formula	symmetry	system	method	remark	result	experimental value
GaInP2	P3m1	+1.6% isotropic strain within the (0001) plane	GGA-PBE	-	average volume per atom 24.2 A^3/atom	-
Li3ScSrTe4	P-43m	-	GGA-PBE	doubtful	effective mass of electrons 1.14 mₑ	-
InScN2	P3m1	+2% biaxial strain in the (0001) plane, other dimensions held	GGA-PBEsol	-	mean nearest-neighbour distance 2.136 Å; distance from nitrogen to the closest atom in its first coordination shell 2.111 Å; first-shell N bond distance (max.) 2.202 Å	-
La2FeTiO6	Fm-3m	-	HSE06	-	net magnetization 0.40 μ_B/atom	-
AlB2-type B2Nb	-	-	SevenNet-l3i5 (machine-learned potential)	-	frequency of the lowest Γ-point optical mode (negative values denote imaginary frequencies) 336.2 1/cm	-
Ge2HfSnO6	P4/m	-	MACE-MPA-0 (machine-learned potential)	-	frequency of the lowest Γ-point optical mode (negative values denote imaginary frequencies) -246.7 1/cm	-
PtS2Se2Zr	P2/m	-	LDA	-	formation energy per atom -0.95 eV/atom	-
corundum O3V2	-	[0001], [1-100] shear strain component = +1.5%	LDA	-	net magnetization 0.42 μ_B/atom	-
RbLaAu4O8	I-4	-	MACE-MPA-0+D3(BJ) (machine-learned potential)	-	average volume per atom 14.7 A^3/atom	-
CrN3TiZr	Imm2	-	GGA-PBE	-	density of states within about 0.2 eV of the Fermi energy 0.356 states/eV per atom; degree of spin polarisation around E_F -17.21 %; largest single-site spin moment (m_max) 2.118 μ_B	-
AlGaN2	P3m1	+2% axial strain in the [0001] direction	LDA	-	hole effective mass (harmonic mean over directions) 0.596 mₑ; strain energy per atom 4.900 meV per atom; uniaxial stress (tension positive) 7.364 GPa	-
cubic ClCsO4	-	+1.6% isotropic strain within the (001) plane	PET-MAD-S 1.6 (machine-learned potential)	-	average volume per atom 20.7 A^3/atom	unstrained ClCsO4 (F-43m): volume = 21.01 Å³/atom (diffraction)
BaAg2ZrTe4	Cmm2	-	GGA-PBE	-	average volume per atom 35.6 A^3/atom	-
NbO3Pb	Pm-3m	-	rSCAN	-	average volume per atom 13.3 A^3/atom	-
Ge3Pt8Si5	Pm	[010], [100] shear strain component = +3%	LDA	-	density of states within about 0.4 eV of the Fermi energy 0.254 states/eV per atom; strain energy per atom 2.539 meV per atom; tangential stress 1.821 GPa	-
Ge4Ni2PdPt	Pm	-	BLYP	-	density of states within about 0.2 eV of the Fermi energy 0.316 states/eV per atom	-
O6SiTiZn2	P4/mmm	-	rigid-ion Morse (force field)	-	Voigt–Reuss–Hill shear modulus 102.3 GPa; VRH-averaged elastic modulus E 260.0 GPa; elastic modulus C11 353.3 GPa; elastic modulus C12 81.30 GPa; elastic modulus C13 136.9 GPa; elastic modulus C33 280.2 GPa	-
Sr2SnZrO6	Pmm2	-	HSE06@PBE	-	computed energy band gap 4.36 eV	-
TaW3	Ama2	+2.25% strain along [001], no Poisson relaxation	GGA-PBE	-	density of states within about 0.2 eV of the Fermi energy 0.661 states/eV per atom; strain energy per atom 9.800 meV per atom; uniaxial stress (tension positive) 8.327 GPa	-
Ir2NbO8Ru	Cmm2	-0.8% axial strain in the [001] direction	GGA-PBE	-	net magnetization 0.04 μ_B/atom	-
Ba4CaO15Zr5	Cmmm	-	MACE-MPA-0 (machine-learned potential)	-	average volume per atom 15.2 A^3/atom	-
FeMoPPb	Pm	-	GGA-PBE	-	avg. 1NN shell distance (Pb site) 2.934 Å	-
NiSi2Ti	P4/mmm	-1.5% isotropic strain within the (001) plane	GGA-PBEsol	-	lattice parameter a 3.718 Å; cell parameter along the c axis 3.547 Å; ρ 5.509 g/cm³; mean nearest-neighbour distance 2.570 Å; distance from titanium to the closest atom in its first coordination shell 2.570 Å; first-shell Ti bond distance (max.) 2.629 Å	-
Ga2N4ScY	Cm	-	HSE06	-	computed minimum direct energy gap 2.396 eV	-